Calculated properties

r2SCAN+U+rVV10 run on MnScO3 (P-1, triclinic) finished: net magnetic moment = 0.0 μB/atom
r2SCAN+rVV10, Reuss's bound at 300 K run on RbOH (rubidium hydroxide) (Cmc21, orthorhombic) finished: Reuss bulk modulus at 300 K by r2SCAN = 23.3 GPa
r2SCAN run on Rb2PbO3 (Cmc21, orthorhombic) finished: volume = 20 Å³/atom; vs experiment: volume = 20.34 Å³/atom (diffraction)
r2SCAN run on LiFe2P2 (P-4m2, tetragonal) finished: largest atomic moment = 2.62 μB, magnetisation = 0.00 T, size of the spin polarisation at Fermi level = 0.0 %
PBEsol run on RhPdH3 (R3m, rhombohedral) finished: net magnetic moment = 0.0 μB/atom
PBE run on Co3Zn (Pm-3m, cubic) finished: formation energy = 0.1 eV/atom
r2SCAN+rVV10 run on ZrI2 (zirconium diiodide) (R-3, rhombohedral) finished: formation energy = -1.0 eV/atom; vs experiment: ZrI2 (phase not stated): formation enthalpy = -62 kcal/mol (298 K)
r2SCAN+rVV10 run on CuPd2Cl6 (P21/c) finished: formation energy = -0.7 eV/atom
r2SCAN run on CsFeTiO4 (Pmma, orthorhombic) finished: volume = 21 Å³/atom
r2SCAN run on U5Co6B2 (P6/mmm, hexagonal) finished: volume = 14 Å³/atom
r2SCAN+D4 run on SbAsCl2F6 (Pmmn) finished: static dielectric constant = 15
r2SCAN run on Li2NbAs2 (P-3m1) finished: density = 4.94 g/cm³, cohesive energy = 3.71 eV/atom, states at Fermi level = 0.278 per eV per atom